{"formula": "Ag5SbS4", "sg": "C2/m, No. 12", "xc": "SOGGA", "cell volume per atom [Å^3/atom]": 19, "experiment": "Ag5SbS4 (Cmc21): volume 20.80 Å³/atom (diffraction)"}
{"formula": "Mg2GeSe4", "sg": "Fd-3m", "case": "+1.5% biaxial strain in the (001) plane", "xc": "PBEsol", "cell volume per atom [Å^3/atom]": 23}
{"formula": "NiAu2", "sg": "C2/m", "case": "at 16 GPa", "xc": "PBEsol", "cell volume per atom [Å^3/atom]": 14}
{"formula": "C20H14F4O4", "sg": "P-1, No. 2", "case": "pressurized to 2 GPa", "xc": "rVV10", "cell volume per atom [Å^3/atom]": 9, "experiment": "C20H14F4O4 (P-1) at ambient pressure: volume 10.13 Å³/atom (203 K, diffraction)"}
{"formula": "tetragonal zircon bismuth vanadate", "sg": "I41/amd, No. 141", "case": "ε_[001] = +0.75%, uniaxial", "xc": "PET-OMAD-S+D3(BJ) (machine-learned potential)", "cell volume per atom [Å^3/atom]": 14, "experiment": "unstrained BiVO4 (I41/amd): volume 14.63 Å³/atom (diffraction)"}
{"formula": "YLu2Hg3", "sg": "P4/mmm, No. 123", "xc": "PBEsol", "cell volume per atom [Å^3/atom]": 24}
{"formula": "LiYbCd", "sg": "P-6m2, No. 187", "case": "ε_[11-20] = -1.5%, uniaxial", "xc": "r2SCAN", "cell volume per atom [Å^3/atom]": 25}
{"formula": "Sc3GeN", "sg": "Pm-3m, No. 221", "case": "pressurized to 12 GPa", "xc": "PET-OMAD-S (machine-learned potential)", "cell volume per atom [Å^3/atom]": 15}
{"formula": "C3H3BrO2", "sg": "Cmc21, No. 36", "case": "pressurized to 3 GPa", "xc": "rVV10", "cell volume per atom [Å^3/atom]": 10, "experiment": "C3H3BrO2 (Cmc21) at ambient pressure: volume 12.01 Å³/atom (100 K, diffraction)"}
{"formula": "NaRuFeP2", "sg": "I-4m2, No. 119", "xc": "MS-B86bl", "cell volume per atom [Å^3/atom]": 15}
{"formula": "Lu2Pb2O7", "sg": "Fd-3m, No. 227", "case": "pressurized to 4 GPa", "xc": "PBEsol", "cell volume per atom [Å^3/atom]": 13}
{"formula": "selenium dioxide", "sg": "Pmc21, No. 26", "case": "pressurized to 1 GPa", "xc": "rev-vdW-DF2", "remark": "doubtful: it relaxed to a cell whose proportions differ from the given one's by over 8%", "cell volume per atom [Å^3/atom]": 14, "experiment": "SeO2 (P42/mbc) at ambient pressure: volume 14.65 Å³/atom (173 K, diffraction)"}
{"formula": "Rh2ZnCoBi8", "sg": "I4/mmm", "xc": "HSE06", "cell volume per atom [Å^3/atom]": 25}
{"formula": "Ba3SiO", "sg": "Imma, No. 74", "xc": "MACE-MPA-0+D3(BJ) (machine-learned potential)", "cell volume per atom [Å^3/atom]": 30}
{"formula": "α-quartz germanium dioxide", "xc": "rigid-ion Morse (force field)", "cell volume per atom [Å^3/atom]": 17, "experiment": "volume 13.54 Å³/atom (298 K, diffraction)"}
{"formula": "ordered GaTe0.375Se0.625", "sg": "P3m1, No. 156", "xc": "PET-MAD-S 1.6+D3(BJ) (machine-learned potential)", "cell volume per atom [Å^3/atom]": 27}
{"formula": "C22H8NiO6S12", "sg": "P21/c, No. 14", "case": "pressurized to 3 GPa", "xc": "LDA", "cell volume per atom [Å^3/atom]": 12, "experiment": "C22H8NiO6S12 (P21/c) at ambient pressure: volume 14.38 Å³/atom (290 K, diffraction)"}
{"formula": "Ca2H3Br", "sg": "P-3m1, No. 164", "case": "ε_[0001] = +1.6%, uniaxial", "xc": "r2SCAN", "cell volume per atom [Å^3/atom]": 15}
{"formula": "SrLa2Al2Ge4", "sg": "P-1, No. 2", "case": "ordered, space group P-1", "xc": "PBEsol", "cell volume per atom [Å^3/atom]": 23}
{"formula": "AuInSSe", "sg": "P4mm, No. 99", "xc": "PBEsol", "cell volume per atom [Å^3/atom]": 21}
{"formula": "BaAuRhP2", "sg": "I-4m2", "xc": "PBEsol", "cell volume per atom [Å^3/atom]": 20}
{"formula": "Pt2ZnGa2", "sg": "P-3m1", "xc": "TM", "cell volume per atom [Å^3/atom]": 16}
{"formula": "Zr3S2Se2Te2", "sg": "P-3m1", "case": "P-3m1 order with 0% unlike pairs", "xc": "r2SCAN+D3(BJ)", "cell volume per atom [Å^3/atom]": 26}
{"formula": "TmIn3", "sg": "Pm-3m, No. 221", "xc": "r2SCAN", "cell volume per atom [Å^3/atom]": 25, "experiment": "volume 23.72 Å³/atom (diffraction)"}